Calculated properties

wurtzite Si₀.₅Ge₀.₅ (#186) ((0001) biaxial strain, ε = -1.6%) was studied in GLLB-SC, where its directional harmonic mean hole mass ⟨1/m_h*⟩⁻¹ equals 0.202 m_0.
wurtzite BP was studied in r2SCAN, where its formation enthalpy equals -0.48 eV/atom. Measurements on BP (cubic, F-43m) find a formation enthalpy of -29 kcal/mol (295 K, from violet phosphorus).
Within LDA, NaCl-type LaSb ((001) biaxial strain, ε = -2%) is found to have a mean atomic volume of 31.8 Å³ per atom. When unstrained LaSb (Fm-3m) is measured, the volume is 33.93 Å³/atom (diffraction).
Within PBEsol, GaB₂P₃ (#119) is found to have a directional harmonic mean hole mass ⟨1/m_h*⟩⁻¹ of 0.249 m_0, an arithmetic mean of the Voigt and Reuss shear moduli of 101.0 GPa, a polycrystalline Young's modulus (Hill) of 241.7 GPa, an elastic tensor component C11 of 280.4 GPa and an elastic tensor component C12 of 34.65 GPa.
Al2NP (P-4m2) was studied in MS2, where its density of states within about 0.2 eV of the Fermi energy equals 0.064 states/eV per atom.
ordered Zr₀.₅Ti₀.₅N (#187) was studied in r2SCAN, where its ρλ figure of merit for basal-plane transport equals 23.39 10⁻¹⁶ Ω m² and its (ρλ)_c equals 8.114 10⁻¹⁶ Ω m².
Within PBEsol, TaMoCN (#156) (remark: doubtful) is found to have a ⟨v_F⟩ of 3.660 10⁵ m/s.
CaZn₂P₂ (#164) (-1% uniaxial deformation along [0001]) was studied in BLYP, where its directional harmonic mean hole mass ⟨1/m_h*⟩⁻¹ equals 0.227 m_0, its energy relative to the unstrained structure equals 0.726 meV per atom and its uniaxial stress (+ tensile, − compressive) equals -1.142 GPa.
Within PBEsol, RbYS₂ (#166) is found to have a mean atomic volume of 26.4 Å³ per atom. Experimentally, it has a volume of 26.95 Å³/atom (302 K, diffraction).
c-BN (at a pressure of 5 GPa) was studied in non-SCC DFTB (tight binding), where its calculated band-gap energy equals 9.10 eV. Experiment gives BN (zincblende, F-43m) at ambient pressure a band gap of 6.4 eV (300 K, indirect).
Within PBEsol, CsNaS (#129) (at a pressure of 0.5 GPa) is found to have a mean atomic volume of 28.7 Å³ per atom. Experiment gives CsNaS (P4/nmm) at ambient pressure a volume of 30.43 Å³/atom (diffraction).
Within r2SCAN, Pd ((001) biaxial strain, ε = +2.25%) is found to have an e-ph resistivity at 300 K (I ∥ ab) of 9.619 uOhm cm, a phonon contribution to the c-axis resistivity at 300 K of 10.21 uOhm cm, an electron-phonon coupling strength λ of 0.425 and an electron MFP at 300 K of 7.387 nm. Measurements on unstrained Pd (Fm-3m) find a resistivity of 10.8 μΩ cm (bulk value). Measurements on unstrained Pd (fcc, Fm-3m) find a resistivity of 10.8 μΩ cm (273 K).
Within PET-OMat-S (machine-learned potential), hexagonal Li₃P (#194) ((0001) biaxial strain, ε = +2%) (remark: without LO-TO splitting) is found to have a highest phonon wavenumber at q = 0 (without LO–TO splitting) of 477 cm⁻¹.
L12 LaPd₃ ((001) biaxial strain, ε = -2.4%) was studied in PBEsol, where its ρ_calc equals 10.88 g/cc, its average nearest-neighbor distance ⟨d_NN⟩ equals 2.865 Å, its smallest first-neighbour distance of palladium equals 2.865 Å, its longest center-to-vertex distance in the Pd coordination polyhedron equals 2.939 Å and its strain along the (001) plane normal equals 2.643 %.
Within revPBE, γ-TiAl ((001)-plane biaxial strain: +3%, cell clamped out of plane) is found to have a density of states within about 0.2 eV of the Fermi energy of 0.967 states/eV per atom, a ⟨v_F⟩ of 3.533 10⁵ m/s, an energy relative to the unstrained structure of 22.02 meV per atom and an average in-plane stress (σ_xx + σ_yy)/2 (tensile > 0) of 6.485 GPa.
Within SevenNet-l3i5 (machine-learned potential), 2H-SiC (P63mc) (+3% biaxial strain in the (0001) plane) is found to have an energy relative to the unstrained structure of 28.50 meV per atom and an average in-plane stress (σ_xx + σ_yy)/2 (tensile > 0) of 13.99 GPa.
GaAs (-1% uniaxial deformation along [110]) was studied in PET-OMat-S (machine-learned potential), where its energy relative to the unstrained structure equals 0.783 meV per atom and its uniaxial stress (+ tensile, − compressive) equals -1.040 GPa.
fluorite-type AuGa₂ was studied in PBE, where its incompressibility equals 71 GPa.
Within PBEsol, antifluorite Na₂Te (at a pressure of 4 GPa) (remark: doubtful) is found to have a directional harmonic mean hole mass ⟨1/m_h*⟩⁻¹ of 0.600 m_0.
AuZn (Pm-3m) (on the lattice of CuZn) was studied in vdW-DF, where its density of states within about 0.2 eV of the Fermi energy equals 0.212 states/eV per atom and its ⟨v_F⟩ equals 15.39 10⁵ m/s.
Mo₂RuCu (#99) was studied in PBEsol, where its incompressibility equals 264 GPa.
Zr₂HfN₃ (#164) was studied in r2SCAN, where its incompressibility equals 267 GPa.
Within PBE0@PBE, LiF (Fm-3m) (+1% biaxial strain in the (111) plane, other dimensions held) is found to have a calculated direct gap E_g,dir of 12.06 eV. In experiments on unstrained LiF (Fm-3m), the band gap is 13.7 eV (single crystal, optical absorption).
GaAl₂AsSb₂ (#119) was studied in PBEsol, where its S-wave velocity of the polycrystalline material equals 2.670 km s⁻¹ and its elastic-constant Debye temperature T_D equals 295.3 K.